DFT results

* Sb2SSeTe (P21/m), +3% biaxial strain in the (010) plane: rVV10 volume per atom 31.3 Å³/atom
* trigonal MnBi2O6 (#162): rMS-RPBEl (remark: not the ground state) volume per atom 12.9 Å³/atom
* orthorhombic BaTiMnP2O (#47): DFT (r2SCAN) volume per atom 18.6 Å³/atom
* monoclinic Ag2HgSiOTe3 (#8): DFT (PBEsol) volume per atom 27.4 Å³/atom
* rhombohedral BaCuZn2 (#166): HISS+SOC volume per atom 24.5 Å³/atom
* monoclinic ZrTaV10 (#12): DFT (r2SCAN) volume per atom 14.5 Å³/atom
* rhombohedral SiGe9 (#160): MACE-MPA-0 (machine-learned potential) volume per atom 23.0 Å³/atom
* cubic Si (silicon) (#206), -2% equibiaxial strain in (001): GAM volume per atom 17.4 Å³/atom [lab value: unstrained Si (Ia-3): volume 18.26 Å³/atom (diffraction)]
* hexagonal CaZnOS (calcium zinc oxysulfide) (#186): PBEsol+U volume per atom 16.7 Å³/atom
* hexagonal SrPt6B2 (#191): DFT (PBEsol) volume per atom 16.5 Å³/atom
* tetragonal Zr4GeSi (#97), -1.5% equibiaxial strain in (100): DFT (PBEsol) volume per atom 18.8 Å³/atom
* orthorhombic Cd4Se3Te (#25): PET-OMat-S (machine-learned potential) volume per atom 31.4 Å³/atom
* monoclinic WMo5 (#12): DFT (r2SCAN) volume per atom 15.7 Å³/atom
* monoclinic BaSr5S2Se4 (#12): PET-OMAD-S (machine-learned potential) volume per atom 29.6 Å³/atom
* orthorhombic Sn3PbSi2 (#44): DFT (PBEsol) volume per atom 30.3 Å³/atom
* Si7C (Pmm2), -1.2% uniaxial strain along [010]: mBEEF volume per atom 17.0 Å³/atom
* orthorhombic TaTiMn (#74): DFT (r2SCAN) volume per atom 14.9 Å³/atom
* PdAuAgIn (Pmmm): DFT (PBEsol) volume per atom 17.0 Å³/atom
* ScCoFeGe2 (I-4m2): r2SCAN+rVV10 volume per atom 14.5 Å³/atom
* orthorhombic W2PtNi (#25): MACE-MPA-0 (machine-learned potential) volume per atom 14.6 Å³/atom
* tetragonal Al4SnSb2Te (#121): DFT (r2SCAN) volume per atom 29.9 Å³/atom
* orthorhombic CaLaIn4 (#44), -3% strain applied along the [100] axis: hybrid DFT (HSE06) volume per atom 27.7 Å³/atom
* triclinic Sc4Ir (#2): DFT (PBEsol) volume per atom 20.8 Å³/atom
* trigonal CaAu2Se2 (#164): DFT (PBEsol) volume per atom 23.4 Å³/atom